Computed values

Ba3YB9O18 (P63/m) / HSE06 / theoretical band gap: 7.09 eV
InTiSnCl6 (C2) / HSE06 / theoretical band gap: 2.44 eV
pyrochlore-type PbTcO$_{3}$ / HSE06 / theoretical band gap: 0.00 eV
hexagonal Sc$_{10}$Sn$_{3}$As$_{3}$ (#189) / r2SCAN / theoretical band gap: 0.00 eV
Rb2GdTmS4 (P-3m1) / HSE06 (remark: 4f levels left out) / theoretical band gap: 3.25 eV
monoclinic Cd$_{5}$MnBr$_{12}$ (#12) / HSE06 / theoretical band gap: 3.85 eV
orthorhombic lithium peroxide (Li$_{2}$O$_{2}$) (#71) / HSE06 / theoretical band gap: 4.08 eV [observed: Li2O2 (P63/mmc): optical gap 3.0 eV (powder, 295 K, UV/Vis diffuse reflectance)]
rhombohedral silver hexafluorophosphate (AgPF$_{6}$) (#148) / HSE06 / theoretical band gap: 5.67 eV
Zr5TaN6 (C2/m) / r2SCAN / theoretical band gap: 0.00 eV
Sr2Ni3AuSb4 (P-4m2) / r2SCAN / theoretical band gap: 0.00 eV
monoclinic Ca$_{2}$PdAs$_{2}$ (#12) / HSE06 / theoretical band gap: 0.00 eV
triclinic Ag$_{2}$HgF$_{6}$ (#2) / HSE06 / theoretical band gap: 2.60 eV
double perovskite Sr$_{2}$MnReO$_{6}$ / HSE06 / theoretical band gap: 0.94 eV
rhombohedral Na$_{3}$CePu$_{3}$S$_{8}$ (#166) / HSE06 / theoretical band gap: 1.32 eV
Cs10O3Br4 (I4/mmm) / HSE06 / theoretical band gap: 1.72 eV
triclinic C$_{13}$H$_{9}$Cl$_{2}$N$_{5}$OS$_{2}$ (#2) / HSE06 / theoretical band gap: 3.87 eV
Bi3TiTaO9 (P21) / HSE06 / theoretical band gap: 4.09 eV
tetragonal K$_{7}$O$_{2}$I$_{2}$Cl (#139) / HSE06 / theoretical band gap: 2.45 eV
C3H10CdCl3N (Pnma) / HSE06 / theoretical band gap: 5.77 eV
tetragonal Ba$_{2}$Pt$_{4}$Zn$_{3}$In (#115) / r2SCAN / theoretical band gap: 0.00 eV
monoclinic Rb$_{2}$MgHg$_{2}$Se$_{4}$ (#12) / r2SCAN+rVV10 / theoretical band gap: 1.27 eV
KAgSn2Br6 (P1) / HSE06 / theoretical band gap: 3.18 eV
rhombohedral MgMnCl$_{4}$ (#166) / r2SCAN+U+rVV10 / theoretical band gap: 3.84 eV
hexagonal Y$_{3}$Mg$_{3}$PdCuAl (#174) / r2SCAN / theoretical band gap: 0.00 eV